First-principles data

Task: estimate the r2SCAN result for rhombohedral Mg₂NBr (space group R3m, rhombohedral).
Answer: electron effective mass m* 0.22 mₑ

Q: What does PBEsol give for Pb2CdSn3Se6 (space group C2/m)?
A: The K0 is 53 GPa.

Q: What does r2SCAN give for monoclinic ordered Zr₀.₅Ti₀.₅Ta₂Mo₃ (space group C2/m, monoclinic)?
A: The lowest zone-centre optic mode frequency (negative when imaginary) is 105.6 cm⁻¹.

Task: estimate the HSE06 result for monoclinic PbHg₂ZnSe₄ (space group Pm, monoclinic).
Answer: lowest zone-centre optic mode frequency (negative when imaginary) 16.65 cm⁻¹

Task: estimate the r2SCAN result for CuAlTe2 (space group I-42d).
Answer: lowest zone-centre optic mode frequency (negative when imaginary) 61.20 cm⁻¹, Tr(κL)/3 at 300 K 10.14 W/m-K, phonon thermal conductivity perpendicular to the c-axis at 300 K 10.03 W/m-K, c-axis κ_lat at 300 K 10.36 W/m-K and average κL at 300 K (isotopically pure) 10.39 W/m-K
Experiment gives CuAlTe2 (I-42d) a thermal conductivity of 0.032 W/(cm K) (chalcopyrite) and a thermal conductivity of 5.6 W/(m K) (300 K, less the electrons' part).

Q: What does r2SCAN give for rhombohedral ordered Mg₀.₆Zn₀.₄O (space group R3̄m, rhombohedral)?
A: The formation energy from the elements is -2.40 eV atom⁻¹.

Task: estimate the PBEsol result for orthorhombic ordered AlAs₀.₆Sb₀.₄ (space group Imm2, orthorhombic) (+3% biaxial strain in the (001) plane).
Answer: average volume per atom 26.0 Å3/atom

Q: What does r2SCAN give for monoclinic Rb₂HOBr (space group P2₁/m, monoclinic) (-0.5% uniaxial strain along [001])?
A: The elastic strain energy is 0.046 meV atom⁻¹ and the stress along the uniaxial loading direction (positive for tension) is -0.113 GPa.

Task: estimate the r2SCAN result for cubic CrMn₂Ni (space group Fm3̄m, cubic) (+2.4% biaxial strain in the (001) plane).
Answer: lowest zone-centre optic mode frequency (negative when imaginary) 148.8 cm⁻¹

Q: What does MACE-MPA-0 (machine-learned potential) give for ScZrGe2As2 (space group P4mm) (remark: without LO-TO splitting)?
A: The maximum zone-center phonon frequency (no LO-TO splitting) is 229 cm⁻¹.

Task: estimate the PBEsol result for Cd4Zn4S7Se (space group P3m1).
Answer: electron effective mass m* 0.13 mₑ

Task: estimate the r2SCAN result for orthorhombic Fe₂Zn₂OTe₃ (space group C222, orthorhombic) (remark: doubtful: it relaxed to a cell whose proportions differ from the given one's by over 8%).
Answer: average volume per atom 22.9 Å3/atom

Task: estimate the r2SCAN result for cubic Sc₄As₃Se (space group Pm3̄m, cubic).
Answer: lattice constant a 5.466 Å, D_calc 4.918 g/cc and mean NN distance 2.733 Å

Q: What does r2SCANh give for tetragonal CdTe (space group P4₂/mnm, tetragonal)?
A: The computed band gap Eg is 1.82 eV.
In the lab, CdTe (zincblende, F-43m) shows a band gap of 1.56 eV (300 K).

Q: What does PBEsol give for trigonal BaHfV₂O₈ (space group P3̄m1, trigonal) (+2% biaxial strain in the (10-10) plane)?
A: The elastic strain energy is 3.898 meV atom⁻¹ and the average in-plane stress (σxx + σyy)/2 (tensile > 0) is 1.824 GPa.

Task: estimate the PBEsol result for orthorhombic Y₂O₃ (space group Pbcn, orthorhombic) (at 20 GPa).
Answer: average volume per atom 12.5 Å3/atom
Experimentally, Y2O3 (Ia-3) at ambient pressure has a volume of 14.81 Å³/atom (diffraction).